Computed values

According to DFT (r2SCAN), orthorhombic perovskite sodium magnesium hydride has a calculated density of 1.52 g cm⁻³, a formation energy ΔE_cp relative to the most competing phases of -16 meV/atom and an energy of cohesion of 2.26 eV/atom. At the DFT (r2SCAN) level, dicalcium magnesium disilicate (P-421m) shows a V/N of 13 Å³/atom. Measurements on it find a volume of 12.82 Å³/atom (348 K, diffraction). At the hybrid DFT (HSE06) level, CdIn2F4 (I4/mmm) shows a calculated energy band gap of 1.8 eV. At the AFQMC on cohesion (with the RPA's size correction) level, HgZnTeS (R3m) shows an AFQMC cohesive energy of 2.27 eV/atom and a proportion of the cohesion energy arising from correlation effects of 51 %. According to DFT (r2SCAN), the (130) facet of Ag2CdSnTe3S (Cm) has a specific surface energy of 0.3 J/m2. At the DFT (r2SCAN) level, the (110) surface of OsSn (P213) (remark: may be polar) shows a specific surface energy of 1.2 J/m2. At the DFT (r2SCAN) level, CaGdO2 (I41/amd) shows a calculated density of 6.75 g cm⁻³, a formation energy ΔE_cp relative to the most competing phases of 118 meV/atom, an energy of cohesion of 5.99 eV/atom and a DOS at the Fermi level of 0.29 per eV per atom. According to r2SCAN+rVV10, Mg2HgZnSe4 (I-42m) has a calculated density of 5.09 g cm⁻³, a formation energy ΔE_cp relative to the most competing phases of 29 meV/atom and an energy of cohesion of 3.09 eV/atom. According to r2SCAN with independent particles and HSE06's gap, Tl3PaF8 (Pm-3m) (gap: HSE06, wavelength: 589, thickness: 500) has a difference in optical absorption threshold between polarizations of 0.00 eV, an α(589 nm) of 0.00 per μm, a theoretical maximum solar cell efficiency for a film 500 nm thick of 0.0 %, an ε_∞ (IPA) of 3.13 and an Abbe number V_d of 25.8. According to DFT (r2SCAN), ZrFe5Si3 (P4/mmm) has an ε at σ_max in tension of 21 % and an ideal strength under tension parallel to c of 24.0 GPa. According to DFT (r2SCAN), ZrNbGa (P63/mmc) has a magnetic moment of 0.0 μB per atom. At the DFT (r2SCAN) level, the (30-31) facet of Mg3Al (P63/mmc) shows a specific surface energy of 0.7 J/m2.